{"formula": "PbNi2O4", "sg": "Fd-3m", "xc": "v2-sregTM", "N(E) within ~0.4 eV of EF [states/eV per atom]": 0.285, "spin polarisation of the electronic states near the Fermi level [%]": 50.55, "max. atomic spin moment ms [μ_B]": 1.567}
{"formula": "CuKH2", "sg": "C2/m", "case": "+1% uniaxial strain parallel to [001]", "xc": "r²SCAN", "lowest optical phonon frequency at Γ (imaginary shown as negative) [cm⁻¹]": 63.53, "one-third of the trace of the high-frequency dielectric tensor": 4.078, "static refractive index n(0) averaged over directions": 2.019}
{"formula": "InTa", "sg": "P213", "xc": "TM", "N(E) within ~0.2 eV of EF [states/eV per atom]": 0.860}
{"formula": "Ca3SSe2", "sg": "P-3m1", "xc": "WC", "average electron effective mass [m_0]": 0.40}
{"formula": "Ti6InSb2", "sg": "P-62m", "xc": "r²SCAN", "mass density [g/cm^3]": 6.284, "mean nearest-neighbour distance [Å]": 2.747, "length of lattice vector a [Å]": 7.265, "length of lattice vector c [Å]": 3.732, "average distance from the In site to its 9 nearest neighbors [Å]": 2.755}
{"formula": "CsBiN", "sg": "C2/m", "xc": "HSE", "remark": "doubtful: it relaxed to a cell whose proportions differ from the given one's by over 8%", "atomic volume [Å^3/atom]": 42.6}
{"formula": "V6CuPd", "sg": "Pm-3", "xc": "SevenNet-0 (machine-learned potential)", "atomic volume [Å^3/atom]": 13.6}
{"formula": "CuAu", "sg": "Pm-3m", "xc": "OFR2", "N(E) within ~0.2 eV of EF [states/eV per atom]": 0.300}
{"formula": "PoTeSe4", "sg": "C2", "xc": "r²SCAN", "remark": "doubtful: it includes the strain energy of another functional's geometry", "ΔHf [eV per atom]": -0.02}
{"formula": "Al4NPSbAs", "sg": "I-4", "xc": "GGA-PBEsol", "reciprocal of the direction-averaged inverse hole effective mass [m_0]": 0.701, "VRH shear modulus G [GPa]": 45.96, "Hill-averaged Young's modulus [GPa]": 117.9, "single-crystal elastic constant C11 [GPa]": 134.2, "single-crystal elastic constant C12 [GPa]": 70.21}
{"formula": "ordered CdSe0.6Te0.4", "sg": "Imm2", "case": "+1.6% biaxial strain parallel to (010)", "measured": "CdSe0.6Te0.4 (hexagonal, P63mc): band gap = 1.55 eV (film, optical absorption)", "xc": "AM05", "theoretical VBM–CBM gap [eV]": 0.40}
{"formula": "Pt4Pd3Si", "sg": "I4/mmm", "case": "+3.38% shear strain between [110] and [001]", "xc": "HSEsol", "theoretical VBM–CBM gap [eV]": 0.00}